Q: What does r²SCAN give for tetragonal HfFeInAl<sub>4</sub> (space group P4/mmm)?
A: The mean atomic volume is 16.9 Å³/atom.

Task: estimate the PBE result for ScPtAs (space group Pnma) (no spin).
Answer: mean atomic volume 17.4 Å³/atom

Task: estimate the PBE result for orthorhombic LiCaGe<sub>2</sub> (space group Pnma).
Answer: mean atomic volume 21.3 Å³/atom
Experiment gives it a volume of 21.35 Å³/atom (diffraction).

Q: What does r²SCAN give for monoclinic Cu<sub>2</sub>NiO<sub>3</sub> (space group C2/m)?
A: The mean atomic volume is 9.7 Å³/atom.

Q: What does r²SCAN give for hexagonal Ba<sub>3</sub>Ca<sub>3</sub>GaBi<sub>2</sub> (space group P-62m)?
A: The mean atomic volume is 37.9 Å³/atom.

Task: estimate the r²SCAN result for hexagonal NbB (space group P6<sub>3</sub>/mmc).
Answer: mean atomic volume 11.9 Å³/atom
As measured, NbB (Cmcm) has a volume of 11.39 Å³/atom (diffraction).

Q: What does r²SCAN+rVV10 give for hexagonal Li<sub>3</sub>PdGe (space group P6<sub>3</sub>mc)?
A: The mean atomic volume is 14.7 Å³/atom.

Task: estimate the r²SCANh result for LiNO3 (space group R-3c).
Answer: mean atomic volume 9.4 Å³/atom

Task: estimate the PBE result for rhombohedral NaBe<sub>4</sub>P<sub>3</sub> (space group R-3m).
Answer: mean atomic volume 14.4 Å³/atom

Q: What does PBEsol give for cubic U<sub>3</sub>Ni<sub>3</sub>Bi<sub>4</sub> (space group I-43d)?
A: The mean atomic volume is 21.2 Å³/atom.

Q: What does HSE06 give for tetragonal Na<sub>2</sub>TiN<sub>2</sub> (space group P4<sub>2</sub>/mcm)?
A: The mean atomic volume is 18.4 Å³/atom.

Task: estimate the r²SCAN result for ScMgNi2Al4 (space group Amm2).
Answer: mean atomic volume 15.6 Å³/atom

Task: estimate the r²SCAN result for trigonal Cs<sub>2</sub>WO<sub>4</sub> (space group P-3m1).
Answer: mean atomic volume 24.0 Å³/atom

Q: What does r²SCAN give for Cs4K3PdP2 (space group Cmcm)?
A: The mean atomic volume is 66.9 Å³/atom.

Task: estimate the r²SCAN result for Ti3MnPt2Si3 (space group Amm2).
Answer: mean atomic volume 14.5 Å³/atom

Q: What does r²SCAN+U give for orthorhombic CoBr<sub>2</sub> (space group Pnnm)?
A: The mean atomic volume is 24.6 Å³/atom.